Formula, Space group, System, Theory, Result, lab value
MoO3, Pm-3m, "neutral Mo interstitial, 32-atom cell, O-rich", DFT (r2SCAN), energy of formation 8.5 eV, -
MgGeN2, R-3m, -, HSE03, theoretical smallest valence-to-conduction band gap at the same k-point 3.957 eV, "MgGeN2 (Pna21): band gap = 4.28 eV (film, optical transmittance)"